{"formula": "CsRbTeSe", "sg": "P3m1", "case": "neutral Se-on-Te antisite, 36-atom cell", "xc": "AM05", "calculated widest gap near the Fermi level [eV]": 0.555, "calculated gap between filled and empty levels [eV]": 0.555}
{"formula": "Pt5S4Se5Te", "sg": "No. 156", "xc": "HSE06+D3(BJ)", "calculated widest gap near the Fermi level [eV]": 0.276, "calculated gap between filled and empty levels [eV]": 0.276}
{"formula": "FeLa2LiO6", "sg": "No. 148", "case": "Sc-on-Fe substitution (ScFe), site fraction 1/4", "xc": "TPSSh", "remark": "not the ground state; doubtful: the run may have ended in a false, metastable or unconverged electronic or spin state", "calculated widest gap near the Fermi level [eV]": 1.047, "net spin moment of the cell [μB]": 11, "largest spin moment on one atom [μB]": 2.478}
{"formula": "PbCs2Te2", "sg": "No. 15", "xc": "HISS", "calculated widest gap near the Fermi level [eV]": 2.193, "calculated gap between filled and empty levels [eV]": 2.193}
{"formula": "wolframite-type scandium niobate", "sg": "No. 13", "case": "Re-on-Nb substitution (ReNb), site fraction 1/4", "xc": "hybrid DFT (HSE06)", "calculated widest gap near the Fermi level [eV]": 2.057, "calculated gap between filled and empty levels [eV]": 1.741, "net spin moment of the cell [μB]": 2, "largest spin moment on one atom [μB]": 1.056, "experimental value": "undoped ScNbO4 (monoclinic wolframite-type, P2/c): band gap = 4.8 eV (powder, UV-vis diffuse reflectance)"}
{"formula": "Ga4In4P7As", "sg": "No. 8", "case": "Mg-on-In substitution (MgIn) (site 3 of 4), 25% Mg-doped", "xc": "DFT (r2SCAN)", "calculated widest gap near the Fermi level [eV]": 1.063, "calculated gap between filled and empty levels [eV]": 0.000}
{"formula": "B1 yttrium nitride", "xc": "MS-B86bl", "calculated widest gap near the Fermi level [eV]": 0.413, "calculated gap between filled and empty levels [eV]": 0.413, "experimental value": "band gap = 1.5 eV"}
{"formula": "Ge3PO4F3", "sg": "No. 1", "case": "neutral interstitial F (F_i), 33-atom simulation cell", "xc": "HLE16", "remark": "doubtful", "calculated widest gap near the Fermi level [eV]": 2.328}
{"formula": "LaY5N6", "sg": "C2/m", "case": "Sc substituting for Y (site 2 of 3), 1 in 20", "xc": "hybrid DFT (HSE06)", "calculated widest gap near the Fermi level [eV]": 1.068, "calculated gap between filled and empty levels [eV]": 1.068}
{"formula": "Zn6CdMgO8", "sg": "No. 156", "case": "neutral vacant O site (VO) (site 3 of 4), 32-atom simulation cell", "xc": "hybrid DFT (HSE06)", "calculated widest gap near the Fermi level [eV]": 1.766, "calculated gap between filled and empty levels [eV]": 1.766}
{"formula": "AgAlSiS4", "sg": "I-4", "case": "Sn substituting for Al, 1 in 5", "xc": "hybrid DFT (HSE06)", "remark": "doubtful", "calculated widest gap near the Fermi level [eV]": 1.371}
{"formula": "HfY2MgO6", "sg": "No. 146", "xc": "r2SCAN-L", "calculated widest gap near the Fermi level [eV]": 5.036, "calculated gap between filled and empty levels [eV]": 5.036}
{"formula": "orthorhombic AgCNS", "case": "W-on-Ag substitution (WAg), 12.5% W-doped", "xc": "hybrid DFT (HSE06)", "remark": "doubtful: a hybrid seldom loses a moment, so this one has probably kept a false state from its start", "calculated widest gap near the Fermi level [eV]": 1.763, "calculated gap between filled and empty levels [eV]": 0.000, "net spin moment of the cell [μB]": 0.000, "largest spin moment on one atom [μB]": 0.000, "experimental value": "AgCNS (C2/c): band gap = 3.4 eV (powder, nanostructure, diffuse reflectance)"}
{"formula": "Sc2YN3", "sg": "No. 63", "case": "C-on-N substitution (CN) (next to 4 Sc and 1 Y), site fraction 1/18", "xc": "DFT-PBEsol", "calculated widest gap near the Fermi level [eV]": 0.291, "calculated gap between filled and empty levels [eV]": 0.000}
{"formula": "HgCdBeTe3", "sg": "No. 8", "case": "neutral H interstitial defect (H_i), 36-atom simulation cell", "xc": "hybrid DFT (HSE06)", "calculated widest gap near the Fermi level [eV]": 1.202, "calculated gap between filled and empty levels [eV]": 0.000}
{"formula": "MgSr2PoO6", "sg": "No. 12", "xc": "OFR2", "calculated widest gap near the Fermi level [eV]": 2.954, "calculated gap between filled and empty levels [eV]": 1.322}
{"formula": "SnGeSi12", "sg": "R3m", "case": "neutral Si-on-Sn antisite, 56-atom cell", "xc": "r2SCAN0", "calculated widest gap near the Fermi level [eV]": 1.416, "calculated gap between filled and empty levels [eV]": 1.416}
{"formula": "TaAg3Se2Te2", "sg": "No. 35", "case": "neutral vacant Te site (VTe), 32-atom simulation cell", "xc": "HISS", "calculated widest gap near the Fermi level [eV]": 2.253, "calculated gap between filled and empty levels [eV]": 2.253}
{"formula": "Cd2PbSTe2", "sg": "No. 156", "case": "Zn-on-Cd substitution (ZnCd) (next to 4 Te), site fraction 1/8", "xc": "RS-DDH", "calculated widest gap near the Fermi level [eV]": 1.753, "calculated gap between filled and empty levels [eV]": 1.753}
{"formula": "AlGa2In4P7", "sg": "No. 8", "case": "neutral vacant Ga site (VGa) (site 1 of 2), 42-atom simulation cell", "xc": "r2SCAN+rVV10", "calculated widest gap near the Fermi level [eV]": 1.560, "calculated gap between filled and empty levels [eV]": 0.000}
{"formula": "epsilon-indium monoselenide", "sg": "No. 187", "xc": "r2SCAN+rVV10", "calculated widest gap near the Fermi level [eV]": 0.786, "calculated gap between filled and empty levels [eV]": 0.786, "experimental value": "band gap = 1.31 eV (4 K, near-band-edge photoluminescence peak)"}
{"formula": "InNa3Cl6", "sg": "No. 146", "xc": "TASK", "calculated widest gap near the Fermi level [eV]": 5.405, "calculated gap between filled and empty levels [eV]": 5.405}
{"formula": "majindeite (Mo3Mg2O8)", "case": "Mn-on-Mg substitution (MnMg) (4-fold site), site fraction 1/4", "xc": "hybrid DFT (HSE06)", "remark": "doubtful: the cells may differ in a second way, such as a distortion that only some of them made, so their differences needn't come from the stated change", "calculated widest gap near the Fermi level [eV]": 1.896, "calculated gap between filled and empty levels [eV]": 1.896}
{"formula": "silver tricyanomethanide", "sg": "No. 46", "case": "Cl-on-N substitution (ClN) (site 2 of 2), site fraction 1/12", "xc": "HISS", "calculated widest gap near the Fermi level [eV]": 3.585, "calculated gap between filled and empty levels [eV]": 3.585}